Calculated properties

rock-salt yttrium bismuthide [Fm3̄m]; DFT (r2SCAN); near-Fermi-level density of states (DOS, window half-width ≈ 0.2 eV) 0.113 states/eV per atom
ZrTeO₄F₂ [Pmmm]; DFT (PBE); theoretical E_gap 0.00 eV
rutile stannic oxide, ε_[001] = -0.75%, uniaxial; revPBE (remark: doubtful: the gap is so narrow that the bands may be crossed or inverted); theoretical smallest direct gap 0.083 eV; vs experimental value: SnO2 (P42/mnm): band gap 3.7 eV (n-type)
Pb₃ZrTi₂O₉ (lead zirconium titanium oxide) [Pmm2], +2% (100) biaxial strain, out-of-plane dimension fixed; DFT (PBEsol) (remark: doubtful); hole conductivity effective mass (directional harmonic mean) 0.548 m_e
NaTiO₂ (sodium titanium oxide) [R3m]; DFT (r2SCAN); formation enthalpy -2.64 eV/atom
corundum-type indium sesquioxide; HSE06+D3(BJ); theoretical E_gap 2.75 eV; vs experimental value: optical gap 3.7 eV (corundum (α))
HfSnO₄ (hafnium tin oxide) [Cmmm]; DFT (PBEsol); mean atomic volume 12.4 Å³ per atom
HgPSe₂ [R3̄m], pressure: 1.5 GPa; DFT (PBE); near-Fermi-level density of states (DOS, window half-width ≈ 0.2 eV) 0.483 states/eV per atom; average vF 6.924 10⁵ m/s
NiAs-type chromium monotelluride, ε_[112̄0] = +1%, uniaxial; DFT (r2SCAN); mean atomic volume 23.8 Å³ per atom; vs experimental value: unstrained CrTe (P63/mmc): volume 21.31 Å³/atom (diffraction)
Sn₇Ge₃Si₂ [P3m1]; GFN1-xTB (tight binding); mean atomic volume 29.1 Å³ per atom
In6AlGaSe8 [Amm2]; rSCAN; hole conductivity effective mass (directional harmonic mean) 0.437 m_e
aluminum nitride [P6₃/mmc], ε_[112̄0] = -0.75%, uniaxial; HSEsol; theoretical E_gap 6.15 eV; vs experimental value: unstrained AlN (P63mc): band gap 6.02 eV
wurtzite indium(III) nitride; optB88-vdW; bulk modulus 121 GPa; vs experimental value: bulk modulus 144 GPa (wurtzite, X-ray diffraction)
δ-molybdenum mononitride [P6₃mc], ε_[0001] = -4.5%, uniaxial; PET-OMAD-S (machine-learned potential); mean atomic volume 9.7 Å³ per atom; vs experimental value: unstrained MoN (P63mc): volume 10.01 Å³/atom (diffraction)
EuAl2 [Fd-3m]; DFT (PBEsol); max. atomic spin moment ms 6.526 μ_B
ordered GaP₀.₅As₀.₅ [P3m1]; r2SCAN+D3(BJ); mean atomic volume 21.4 Å³ per atom
TaWSe₄ (tantalum tungsten selenide) [P6̄m2]; DFT (LDA) (remark: doubtful: it includes the strain energy of another functional's geometry); formation enthalpy -0.70 eV/atom
MoPI [P-6m2], at 1.5 GPa; PBE+D3(BJ); theoretical E_gap 0.00 eV
Y₂Sc₂GaN₅ (yttrium scandium gallium nitride) [R3m], keeping the Y₂Sc₂InN₅ lattice; DFT (PBEsol); hole conductivity effective mass (directional harmonic mean) 0.620 m_e
WNbO₄ (tungsten niobium oxide) [P6̄m2]; PBE+D3(BJ); near-Fermi-level density of states (DOS, window half-width ≈ 0.2 eV) 0.436 states/eV per atom
zinc tin nitride [R3m], +2% (0001) biaxial strain, out-of-plane dimension fixed; r2SCAN+rVV10; energy difference ΔE with respect to the unstrained lattice 12.45 meV/atom; avg. in-plane stress (+ = tension) 7.042 GPa
Cd3ZnSe4 [P3m1], +4.5% uniaxial strain along [11-20], other dimensions held; hybrid DFT (HSE06); theoretical smallest direct gap 1.568 eV
ZrVF₆ (zirconium vanadium fluoride) [Fm3̄m]; PET-OMat-S (machine-learned potential); bulk modulus 71 GPa
ordered CrI₀.₅Br₂.₅, two-dimensional (2D) nanosheet; DFT (PBE); magnetization M 0.75 Bohr magnetons per atom
MoCoSi [F-43m]; DFT (PBEsol); magnetization M 0.00 Bohr magnetons per atom
InAlS₃ (indium aluminum sulfide) [R3̄c]; MACE-MPA-0 (machine-learned potential); lowest Γ-point phonon frequency excluding acoustic modes (imaginary reported as negative) -79.86 cm^-1
TaNb₃VN₅ (tantalum niobium vanadium nitride) [R3m]; PET-MAD-S 1.6 (machine-learned potential) (remark: without LO-TO splitting); ω_max(Γ) 604 cm^-1
MgZn₂S₃ (magnesium zinc sulfide) [Cc], shear strain of +1.8% between the [001] and [010] directions; DFT (PBEsol); electron effective mass 0.19 m_e
InGa2AlO6 [R3], R3 order with 46% unlike pairs; DFT (PBEsol); E_rel (reference: R3 ordering, 54% unlike pairs) 8.790 meV/atom
TiWAl6 [P4/mmm]; PET-MAD-S 1.6 (machine-learned potential); elastic constant C44 100.9 GPa; VRH Poisson's ratio 0.203; longitudinal sound speed in the polycrystalline material 6.688 km s⁻¹; aggregate shear-wave velocity VS 4.083 km s⁻¹; Debye temperature from elastic constants 543.0 K
ordered MoTe₀.₅S₁.₅ [Cm], ε_[001] = +2%, uniaxial; DFT (LDA); theoretical smallest direct gap 1.252 eV
InGaPAs [R3m], (0001) in-plane biaxial strain of +0.75%; DFT (PBE); energy difference ΔE with respect to the unstrained lattice 1.065 meV/atom; avg. in-plane stress (+ = tension) 0.962 GPa